Simulation summary

We ran DFT-r2SCAN on trigonal Li7Pb2 (#164) and found that its volume is 18.5 Å³/atom. In the lab, it shows a volume of 18.66 Å³/atom (diffraction). We ran DFT-r2SCAN on cubic BiTi3 (#223) and found that its largest atomic moment is 0.62 μB, its magnetisation is 0.41 T, its size of the spin polarisation at Fermi level is 2 % and its lead of parallel spins over the best other order is 16 meV per magnetic atom. We ran r²SCAN+U on monoclinic CrMgNa2O4 (#7) and found that its calculated least direct gap is 2.27 eV. We ran DFT-PBEsol on monoclinic CsF2NbO2 (#7) and found that its net magnetic moment is 0.00 μB/atom. When HgZn2Te3 (Imm2) is calculated with DFT-HSE06, the calculated least direct gap is 1.28 eV, the density is 6.39 g/cm³ and the energy above competing phases is 6 meV/atom. When (Se4)(SO3F)2 (C2/m) is calculated with HSE06+D3, the volume is 17.6 Å³/atom. When a (221) slab of cubic Ca3GaN (#221) is calculated with DFT-r2SCAN, the surface energy is 0.79 J/m2. When monoclinic AuGaHgI2Te2 (#4) is calculated with r²SCAN+rVV10, the density is 6.60 g/cm³ and the cohesive energy is 2.47 eV/atom.